DFT results

* CaLa2S4 (Cc): r²SCAN+rVV10 mass per unit volume 4.55 g cm⁻³, cohesive energy Ec 5.80 eV per atom [experiment: CaLa2S4 (I-43d): density = 4.524 g/cm³]
* cubic MgP (Fm-3m): DFT (r2SCAN) mass per unit volume 2.44 g cm⁻³, energy above the convex hull of competing phases 430 meV atom⁻¹, cohesive energy Ec 2.84 eV per atom, density of states at the Fermi level 0.73 per eV per atom
* tetragonal ZrBeSi (I4_1md): DFT (r2SCAN) mass per unit volume 4.87 g cm⁻³, density of states at the Fermi level 0.06 per eV per atom [experiment: ZrBeSi (filled NiAs type, P63/mmc): density = 4.95 g/cm³ (X-ray diffraction)]
* Al2CO (R-3m): DFT (r2SCAN) mass per unit volume 3.73 g cm⁻³, energy above the convex hull of competing phases 284 meV atom⁻¹, cohesive energy Ec 5.63 eV per atom [experiment: Al2CO (wurtzite, P63mc): density = 3.09 g/cm³ (X-ray density)]
* Gd2S3-type Y2O3 (Pnma): DFT (r2SCAN) mass per unit volume 5.86 g cm⁻³, energy above the convex hull of competing phases 101 meV atom⁻¹, cohesive energy Ec 7.12 eV per atom [experiment: Y2O3 (bcc, Ia-3): density = 5.03 g/cm³; Y2O3 (cubic, Ia-3): cohesive energy = 7.27 eV per atom (atomization enthalpy at 298 K, thermochemical cycle)]
* trigonal LuGeTaO6 (P312): r²SCAN+rVV10 mass per unit volume 8.27 g cm⁻³, energy above the convex hull of competing phases 77 meV atom⁻¹, cohesive energy Ec 6.73 eV per atom
* SnP2S6 (R3): r²SCAN+rVV10 mass per unit volume 3.05 g cm⁻³, energy above the convex hull of competing phases -47 meV atom⁻¹
* Ca5InSb2 (I4/mcm): r²SCAN+rVV10 mass per unit volume 3.88 g cm⁻³, cohesive energy Ec 3.34 eV per atom, density of states at the Fermi level 0.272 per eV per atom
* monoclinic Rb2SrGeO4 (Pc): DFT (r2SCAN) mass per unit volume 3.97 g cm⁻³, cohesive energy Ec 4.47 eV per atom
* orthorhombic Tl3In2F7 (Amm2): DFT (r2SCAN) mass per unit volume 7.28 g cm⁻³, energy above the convex hull of competing phases 9 meV atom⁻¹, cohesive energy Ec 3.65 eV per atom
* tetragonal ordered Hf0.5Zr0.5O2 (I-4m2): DFT-PBEsol mass per unit volume 6.57 g cm⁻³
* orthorhombic CsBaI3 (Pnma): r²SCAN+rVV10 mass per unit volume 4.48 g cm⁻³, energy above the convex hull of competing phases 25 meV atom⁻¹, cohesive energy Ec 3.44 eV per atom [experiment: CsBaI3 (phase not stated): density = 4.8 g/cm³ (single crystal, Eu-doped)]
* orthorhombic In5Sn3 (Pmma): DFT (r2SCAN) mass per unit volume 6.26 g cm⁻³, cohesive energy Ec 2.68 eV per atom, density of states at the Fermi level 0.34 per eV per atom
* rhombohedral NbNi5Ga4 (R-3m): DFT (r2SCAN) mass per unit volume 8.83 g cm⁻³, energy above the convex hull of competing phases 29 meV atom⁻¹, cohesive energy Ec 4.48 eV per atom, density of states at the Fermi level 0.49 per eV per atom
* monoclinic CaY2Te3 (C2/m): r²SCAN+rVV10 mass per unit volume 5.61 g cm⁻³, energy above the convex hull of competing phases 33 meV atom⁻¹, cohesive energy Ec 4.73 eV per atom, density of states at the Fermi level 0.46 per eV per atom
* hexagonal Rh6Bi2As3 (P-6m2): DFT-PBE mass per unit volume 11.08 g cm⁻³, energy above the convex hull of competing phases 90 meV atom⁻¹, cohesive energy Ec 4.69 eV per atom, density of states at the Fermi level 0.35 per eV per atom
* cubic ordered LiIn0.5Ga0.5 (F-43m): DFT-PBE mass per unit volume 4.59 g cm⁻³, energy above the convex hull of competing phases 26 meV atom⁻¹, cohesive energy Ec 2.32 eV per atom, density of states at the Fermi level 0.17 per eV per atom
* monoclinic NbOBrCl (C2/c): DFT (r2SCAN) mass per unit volume 4.03 g cm⁻³, energy above the convex hull of competing phases 3 meV atom⁻¹, cohesive energy Ec 4.90 eV per atom
* rhombohedral zinc carbodiimide (R3m): DFT (r2SCAN) mass per unit volume 3.24 g cm⁻³, energy above the convex hull of competing phases 7 meV atom⁻¹, cohesive energy Ec 4.81 eV per atom
* CsTlTi2O5 (Cm): DFT (r2SCAN) mass per unit volume 5.44 g cm⁻³, cohesive energy Ec 5.61 eV per atom
* cubic Ti5Ru3 (Im-3m): DFT (r2SCAN) mass per unit volume 7.53 g cm⁻³, energy above the convex hull of competing phases 46 meV atom⁻¹, cohesive energy Ec 5.88 eV per atom, density of states at the Fermi level 0.51 per eV per atom
* Pb2YTaO6 (Fm-3m): DFT (r2SCAN) mass per unit volume 8.85 g cm⁻³, energy above the convex hull of competing phases 118 meV atom⁻¹, cohesive energy Ec 6.00 eV per atom
* ZrTaN3 (R3c): DFT (r2SCAN) mass per unit volume 8.61 g cm⁻³, cohesive energy Ec 7.08 eV per atom
* HfP2S6 (Fdd2): r²SCAN+rVV10 mass per unit volume 3.06 g cm⁻³, energy above the convex hull of competing phases -19 meV atom⁻¹, cohesive energy Ec 4.36 eV per atom
* cubic NaSr2MnH6 (Fm-3m): r²SCAN+rVV10 mass per unit volume 3.85 g cm⁻³, energy above the convex hull of competing phases 42 meV atom⁻¹, cohesive energy Ec 2.70 eV per atom
* tetragonal AcBiTe (I4/mmm): DFT-PBEsol mass per unit volume 9.17 g cm⁻³, density of states at the Fermi level 0.18 per eV per atom
* rock-salt SrO (Fm-3m): r²SCAN+rVV10 mass per unit volume 5.07 g cm⁻³, energy above the convex hull of competing phases -847 meV atom⁻¹, cohesive energy Ec 5.44 eV per atom [experiment: density = 5.009 g/cm³ (298 K), cohesive energy = 5.18 eV per atom (with the zero-point motion left in, extrapolated to 0 K, from enthalpies of formation and atomisation)]
* Ba3B2S6 (R-3c): r²SCAN+rVV10 mass per unit volume 3.61 g cm⁻³, energy above the convex hull of competing phases 26 meV atom⁻¹, cohesive energy Ec 5.09 eV per atom
* orthorhombic Cr2B3 (Cmcm), spin polarization neglected: DFT (r2SCAN) mass per unit volume 5.87 g cm⁻³, cohesive energy Ec 5.44 eV per atom, density of states at the Fermi level 0.599 per eV per atom [experiment: Cr2B3 (orthorhombic, Cmcm): density = 5.6 g/cm³]
* villiaumite (sodium fluoride): DFT (r2SCAN) mass per unit volume 2.88 g cm⁻³, energy above the convex hull of competing phases -637 meV atom⁻¹, cohesive energy Ec 3.93 eV per atom [experiment: density = 2.79 g/cm³ (293 K), cohesive energy = 3.92 eV per atom (NaCl structure)]
* RaAcPt2 (I41/amd): DFT (r2SCAN) mass per unit volume 10.90 g cm⁻³, energy above the convex hull of competing phases 71 meV atom⁻¹, cohesive energy Ec 5.03 eV per atom, density of states at the Fermi level 0.43 per eV per atom
* Li6BaZn2 (P-3m1): DFT (r2SCAN) mass per unit volume 2.53 g cm⁻³, energy above the convex hull of competing phases 52 meV atom⁻¹, cohesive energy Ec 1.65 eV per atom, density of states at the Fermi level 0.44 per eV per atom